Q: What does rev-vdW-DF2 give for rock-salt SnSe (Fm-3m)?
A: The mean atomic volume is 28 Å³/atom.
In the lab, it shows a volume of 27.27 Å³/atom (diffraction).

Q: What does EAM (force field) give for orthorhombic Fe2PdPt (Cmmm, No. 65)?
A: The lowest zone-center optical phonon frequency (negative if imaginary) is 52.04 cm-1.

Task: estimate the DFT-PBE result for monoclinic GeNiPtSi (P2_1, No. 4) (biaxially strained by +3% in the (100) plane, cell otherwise fixed).
Answer: computed energy band gap 0.0 eV

Q: What does DFT-r2SCAN give for hexagonal Pt2Si3 (P6_3/mmc, No. 194) (+2.4% (0001) biaxial strain)?
A: The mean atomic volume is 16 Å³/atom.

Task: estimate the DFT-PBE result for TiPtTe4 (P2/m).
Answer: electronic DOS in a window of about ±0.2 eV centered on the Fermi energy 0.578 states/eV per atom and maximum site-projected spin moment 0.000 μB

Q: What does optB88-vdW give for trigonal GeSSe (P3m1, No. 156)?
A: The lowest zone-center optical phonon frequency (negative if imaginary) is 140.0 cm-1.

Task: estimate the MACE-MPA-0 (machine-learned potential) result for rhombohedral F4PbSr (R-3m, No. 166) (+1% (0001) biaxial strain).
Answer: strain energy Es 1.053 meV atom⁻¹ and mean biaxial stress (tension positive) 0.953 GPa

Q: What does DFT-r2SCAN give for monoclinic ordered GeSe0.875Te0.125 (C2/m, No. 12)?
A: The unit cell dimension a is 13.87 angstrom, the b-axis lattice constant is 8.001 angstrom, the c-axis length is 6.940 angstrom, the D_calc is 5.769 g/cm^3, the mean nearest-neighbor separation is 2.811 angstrom and the cell angle beta (conventional cell) is 109.4 deg.